| Crystal | Symmetry | System | Functional | Remark | Calculated bandgap energy [eV] | experimental value |
|---|---|---|---|---|---|---|
| cubic Na2WO4 | - | - | r2SCAN0 | - | 7.88 | - |
| Se2 Te2 V1 W1 | - | sheet | PBEsol | - | 0.00 | - |
| Li3SrScTe4 | P-43m | - | PBE0 | - | 3.54 | - |
| ordered Mg0.25Hg0.25Zn0.5Te | P-4m2 | -0.75% uniaxial strain along [100] | PBE | - | 0.63 | - |
| Al1 N3 W2 | Immm | at 8 GPa | LDA | - | 0.00 | - |
| Al3 Cu2 | Immm | -0.8% uniaxial strain along [100] | PBEsol | - | 0.00 | - |
| CrB4 | Immm | +3% biaxial strain in the (010) plane | optB86b-vdW | - | 0.00 | - |
| Hf1 S1 Se1 | P63mc | - | LDA | - | 0.43 | - |
| Sc2InGaO6 | R3 | -3% uniaxial strain along [0001] | PBEsol | - | 3.20 | - |
| Ca2TiMnO6 | Fm-3m | - | PBEsol+U | not the ground state | 1.51 | - |
| In2 Se4 Zn1 | Ama2 | - | r2SCAN0 | - | 2.67 | In2 Se4 Zn1 (phase not stated): band gap 1.82 eV (single crystal, photoelectric measurements) |
| L10 PtNi | P4/mmm | at 8 GPa | r2SCAN | - | 0.00 | Pt0.5Ni0.5 (alloy, disordered fcc, Fm-3m) at ambient pressure: band gap 0 eV (a metal, no gap) |
| La6CdInC2 | P4/mmm | - | PBE | - | 0.00 | - |
| ordered GeS0.5Se0.5 | - | sheet, +1% uniaxial strain in its plane, at right angles to a shortest lattice vector | PBEsol | - | 1.02 | - |
| ordered ZnSn0.5Si0.5O3 | R3 | +2.4% biaxial strain in the (0001) plane, other dimensions held | PBE0@PBE | - | 4.55 | - |
| 10H-ZnS | P63mc | +1.5% biaxial strain in the (0001) plane | PBEsol | - | 1.95 | unstrained ZnS (zincblende, F-43m): band gap 3.7 eV (300 K) |
| Si6 Ta1 W2 | C222 | - | r2SCAN+rVV10 | - | 0.00 | - |
| In3GaTe4 | P3m1 | +2% biaxial strain in the (0001) plane | PBE0@PBE | doubtful: the step to a band edge, which was taken from another method's bands, may not hold here | 0.00 | - |
| Mg4 O8 Sn1 Ti1 | F-43m | - | HSEsol | - | 4.66 | - |
| ordered W0.5Mo0.5Se2 | P-6m2 | - | HSE06@PBE | - | 1.31 | W0.5Mo0.5Se2 (monolayer, P63/mmc): optical gap 1.65 eV (monolayer, 12 K, photoluminescence) |
| cubic perovskite CdTiO3 | Pm-3m | - | r2SCAN+rVV10 | - | 0.47 | CdTiO3 (Pnma): band gap 2.8 eV (powder, diffuse reflectance) |
| As1 P1 Sn1 Zn1 | R3m | - | SCAN | - | 0.00 | - |
| marcasite-type RuSb2 | Pnnm | -2% biaxial strain in the (001) plane | rev-vdW-DF2 | doubtful: the gap is so narrow that the bands may be crossed or inverted | 0.02 | unstrained RuSb2 (Pnnm): band gap 0.3 eV (powder, 300 K, thermal activation of conductivity) |
| Al3B5N8 | Imm2 | - | rev-vdW-DF2 | - | 2.36 | - |